DFT results

SG4 run on Mo2NbTi in Fm-3m finished: density of states within about 0.4 eV of the Fermi level = 1.188 states/eV per atom
PBEsol run on Ca3Hf2ZrAs6 in C2/m, neutral Hf vacancy, 36-atom cell, from the pure elements finished: defect formation energy = 5.58 eV
PBEsol run on Al4InP3Sb2 in R3m, cadmium substitutional on indium, 1-in-4 replacement finished: substitution energy = 0.31 eV
MN12-SX run on V5K3O14 in P31m finished: calculated widest gap near the Fermi level = 3.771 eV, calculated gap between filled and empty levels = 3.771 eV
r2SCAN run on Ga3Sr3N5 in P-1, neutral missing nitrogen atom (site 2 of 5), 44-atom host supercell, chemical potentials taken from the elemental phases finished: defect formation energy = 2.56 eV
PBEsol run on Ni3Mg2P (10-10) surface in P63/mmc, 8.5 Å thick layer finished: density of states within about 0.2 eV of the Fermi level = 0.617 states/eV per atom
MS1 run on ZrTaC2 in P4/nmm, (100) surface, 8.0 Å film finished: density of states within about 0.2 eV of the Fermi level = 0.295 states/eV per atom
r²SCAN+SOC run on Mo2W5 in R-3m, neutral tungsten-on-molybdenum antisite defect, supercell of 28 atoms finished: density of states within about 0.4 eV of the Fermi level = 0.451 states/eV per atom
HSE06 run on Nb3HfCN2 in C2, boron substitutional on carbon, 1-in-5 replacement finished: density of states within about 0.4 eV of the Fermi level = 0.306 states/eV per atom
LDA run on MoCs2OBr5 (100) surface in I4mm, 11.2 Å thick layer finished: electron affinity = 5.11 eV
PBEsol run on MoNi2, (001) film, about 8 Å thick ({0001} on the underlying hexagonal axes), with Pt for the outermost Ni finished: work function = 5.37 eV
LDA run on Rh3Ru4 in P63/m finished: density of states within about 0.4 eV of the Fermi level = 1.048 states/eV per atom
rVV10 run on GaSH in P1, cadmium substitutional on gallium (site 2 of 2), 1-in-8 replacement (remark: doubtful: the moment doesn't fit the electron count, so bands are partly filled on this k-mesh) finished: net spin moment of the cell = 0.889 μB, largest spin moment on one atom = 0.083 μB
optPBE-vdW run on MnSe in Pmm2 finished: largest spin moment on one atom = 4.001 μB
GW (G0W0 from r²SCAN) run on Zn-kapellasite (H6Cu3ZnO6Cl2), neutral missing oxygen atom, supercell of 36 atoms (remark: doubtful) finished: calculated widest gap near the Fermi level = 2.372 eV
PBEsol run on Pr2NBi (100) surface in P4/nmm, 4.6 Å thick layer finished: surface energy = 0.88 J/m2
PBEsol run on MnSe2O5 (001) surface in C2/c, 5.1 Å thick layer finished: net moment = 0.62 μB/atom
LDA run on SrAuAg2 in R3m finished: lowest optical phonon at the zone centre (negative if imaginary) = 57.76 cm⁻¹
PBEsol run on Au3SbBi2 in Cmcm finished: volume = 24.3 Å³/atom
PET-MAD-S 1.6+D3(BJ) (machine-learned potential) run on HfCu2S3 in C2/m finished: shear modulus (Hill average) = 24.01 GPa, Young's modulus (Hill average) = 63.53 GPa, Poisson's ratio (Hill average) = 0.323, longitudinal speed of sound in a polycrystal = 3.858 km/s, transverse speed of sound in a polycrystal = 1.973 km/s, elastic Debye temperature = 250.9 K
r2SCAN run on FeNi in P2/m finished: volume = 11.2 Å³/atom; vs experiment: FeNi (P4/mmm): volume 11.49 Å³/atom (diffraction)
AM05 run on Al2Au4Sr3 in C2/m finished: density of states within about 0.4 eV of the Fermi level = 0.535 states/eV per atom
AK13 run on ReSi5N8 in P1, middle pair finished: calculated gap between filled and empty levels = 0.806 eV
PBEsol run on TaSr2RbO5 (010) surface in Immm, 12.5 Å thick layer finished: electron affinity = 2.82 eV